| compound | symmetry | system | method | remark | result | expt. |
|---|---|---|---|---|---|---|
| CsRb3Zn2Sn2 | Pm | Li substituting for Zn, 1 in 8 | HSE06 hybrid DFT | - | calculated largest eigenvalue gap in the neighborhood of the Fermi level 0.535 eV; calculated ε(lowest unoccupied) − ε(highest occupied) 0.000 eV; total magnetization of the cell 1 Bohr magnetons; highest spin moment of any atom 0.124 Bohr magnetons | - |
| Pb3TeO4I2 | C2, monoclinic | neutral O-site vacancy, calculated in a cell of 30 atoms | RS-DDH | - | calculated largest eigenvalue gap in the neighborhood of the Fermi level 2.258 eV; calculated ε(lowest unoccupied) − ε(highest occupied) 2.258 eV | - |
| Mg3Ta6O11 | P-3m1, trigonal | - | HSE06 hybrid DFT | - | calculated largest eigenvalue gap in the neighborhood of the Fermi level 1.362 eV; calculated ε(lowest unoccupied) − ε(highest occupied) 1.362 eV | - |
| CuB2SnO6 | P-1, triclinic | S-on-O substitution (site 1 of 3), site fraction 1/18 | HSE06 hybrid DFT | doubtful | calculated largest eigenvalue gap in the neighborhood of the Fermi level 2.555 eV | - |
| CdGa2O4 | P-42m, tetragonal | - | DSH | - | calculated largest eigenvalue gap in the neighborhood of the Fermi level 4.650 eV; calculated ε(lowest unoccupied) − ε(highest occupied) 4.650 eV | CdGa2O4 (Fd-3m): band gap = 3.5 eV (powder, diffuse reflectance) |
| Sn3Ge2SiN8 | Cm, monoclinic | neutral Ge-on-Sn antisite defect (4-fold site), calculated in a cell of 28 atoms | HSE12 | - | calculated largest eigenvalue gap in the neighborhood of the Fermi level 2.272 eV; calculated ε(lowest unoccupied) − ε(highest occupied) 2.272 eV | - |
| SrLa2HfO6 | R3, rhombohedral | S-on-O substitution (next to 1 Hf, 2 La and 1 Sr), site fraction 1/18 | DFT (PBEsol) | - | calculated largest eigenvalue gap in the neighborhood of the Fermi level 3.486 eV; calculated ε(lowest unoccupied) − ε(highest occupied) 3.486 eV | - |
| InGa5P4As2 | C222, orthorhombic | - | vdW-DF-cx | - | calculated largest eigenvalue gap in the neighborhood of the Fermi level 0.934 eV; calculated ε(lowest unoccupied) − ε(highest occupied) 0.934 eV | - |
| BeCd3S4 | I-42m, tetragonal | Br-on-S substitution, 12.5% Br substitution | HSE06 hybrid DFT | - | calculated largest eigenvalue gap in the neighborhood of the Fermi level 2.384 eV; calculated ε(lowest unoccupied) − ε(highest occupied) 0.000 eV | - |
| Ba4As2ClI | P2/m, monoclinic | neutral Cl-site vacancy, calculated in a cell of 32 atoms | HSE06 hybrid DFT | doubtful: a hybrid seldom loses a moment, so this one has probably kept a false state from its start | calculated largest eigenvalue gap in the neighborhood of the Fermi level 1.330 eV; calculated ε(lowest unoccupied) − ε(highest occupied) 0.000 eV; total magnetization of the cell 0.000 Bohr magnetons; highest spin moment of any atom 0.000 Bohr magnetons | - |
| α-As2Te3 | C2/m, monoclinic | - | AK13 | - | calculated largest eigenvalue gap in the neighborhood of the Fermi level 0.543 eV; calculated ε(lowest unoccupied) − ε(highest occupied) 0.543 eV | band gap = 1.0 eV (298 K) |
| Mg6VZnO8 | P4/mmm, tetragonal | neutral O-site vacancy (next to 5 Mg and 1 V), calculated in a cell of 32 atoms | r2SCAN meta-GGA | - | calculated largest eigenvalue gap in the neighborhood of the Fermi level 0.894 eV; calculated ε(lowest unoccupied) − ε(highest occupied) 0.894 eV | - |
| Li3AlGa2O6 | C2/m | neutral Al-on-Ga antisite, 36-atom cell | r2SCAN meta-GGA | - | calculated largest eigenvalue gap in the neighborhood of the Fermi level 5.512 eV; calculated ε(lowest unoccupied) − ε(highest occupied) 5.512 eV | - |
| AgInSnTe4 | I-4, tetragonal | S-on-Te substitution, site fraction 1/20 | DD-r²SCANH | - | calculated largest eigenvalue gap in the neighborhood of the Fermi level 1.433 eV; calculated ε(lowest unoccupied) − ε(highest occupied) 1.433 eV | - |
| Bi2Si3O9 | P6_3/m, hexagonal | Cr-on-Bi substitution, site fraction 1/4 | HSE06 hybrid DFT | - | calculated largest eigenvalue gap in the neighborhood of the Fermi level 4.226 eV; calculated ε(lowest unoccupied) − ε(highest occupied) 4.226 eV; total magnetization of the cell 3 Bohr magnetons; highest spin moment of any atom 2.854 Bohr magnetons | - |
| anatase TiO2 | I41/amd | Pd substituting for Ti, 1 in 10 | optB86b-vdW | - | calculated largest eigenvalue gap in the neighborhood of the Fermi level 1.691 eV; calculated ε(lowest unoccupied) − ε(highest occupied) 1.691 eV | undoped TiO2 (anatase, I41/amd): band gap = 3.2 eV |
| HgZn3SeTe3 | R3m | Al substituting for Hg (site 2 of 2), 16.7% Al | HSE06 hybrid DFT | - | calculated largest eigenvalue gap in the neighborhood of the Fermi level 0.851 eV; calculated ε(lowest unoccupied) − ε(highest occupied) 0.000 eV | - |
| RbBr2Cl | P-1, triclinic | I-on-Cl substitution, site fraction 1/6 | AM05 | - | calculated largest eigenvalue gap in the neighborhood of the Fermi level 1.715 eV; calculated ε(lowest unoccupied) − ε(highest occupied) 1.715 eV | - |
| CdHgSeTe | P-4m2, tetragonal | Al-on-Cd substitution, site fraction 1/8 | HSE06 hybrid DFT | - | calculated largest eigenvalue gap in the neighborhood of the Fermi level 0.418 eV; calculated ε(lowest unoccupied) − ε(highest occupied) 0.000 eV | - |
| KZnSb | P-6m2, hexagonal | In-on-Zn substitution, site fraction 1/8 | HSE12s | - | calculated largest eigenvalue gap in the neighborhood of the Fermi level 0.761 eV; calculated ε(lowest unoccupied) − ε(highest occupied) 0.000 eV | - |
| Zr3TiO8 | Fmm2, orthorhombic | Y-on-Zr substitution (4-fold site), site fraction 1/6 | DD-PBE0 | doubtful: the moment doesn't fit the electron count, so bands are partly filled on this k-mesh | calculated largest eigenvalue gap in the neighborhood of the Fermi level 4.190 eV; calculated ε(lowest unoccupied) − ε(highest occupied) 0.000 eV; total magnetization of the cell 0.750 Bohr magnetons; highest spin moment of any atom 0.124 Bohr magnetons | - |
| CsTlO2 | R-3m | neutral Tl-on-Cs antisite, 28-atom cell | r2SCAN meta-GGA | - | calculated largest eigenvalue gap in the neighborhood of the Fermi level 1.412 eV; calculated ε(lowest unoccupied) − ε(highest occupied) 1.412 eV | - |
| chalcopyrite CdGeAs2 | - | - | PBE0 | - | calculated largest eigenvalue gap in the neighborhood of the Fermi level 1.016 eV; calculated ε(lowest unoccupied) − ε(highest occupied) 1.016 eV | band gap = 0.57 eV |
| Ni2SiO4 | Fd-3m | As substituting for Si, 1 in 8 | RS-DDH | - | calculated largest eigenvalue gap in the neighborhood of the Fermi level 1.685 eV; calculated ε(lowest unoccupied) − ε(highest occupied) 1.488 eV; total magnetization of the cell 31 Bohr magnetons; highest spin moment of any atom 1.722 Bohr magnetons | - |